Formula	Symmetry	System	Theory	Remark	Result	measured
CdHg₃Zn₂S₆	P3m1, no. 156	-	DD-PBE0	-	calculated widest DOS gap near the Fermi level EF 1.150 eV; calculated occupied-unoccupied gap 1.150 eV	-
cubic Pt₃Al	-	-	DFT-r2SCAN	-	K0 248 GPa	-
BaCu2SnSe4	Ama2	V substituting for Sn, 1 in 4	DFT-HSE06	doubtful	calculated widest DOS gap near the Fermi level EF 0.840 eV	undoped BaCu2SnSe4 (Ama2): band gap 1.72 eV (powder)
beta-TaNO	-	-	WC	doubtful: it includes the strain energy of another functional's geometry	E_f -2.24 eV atom⁻¹	-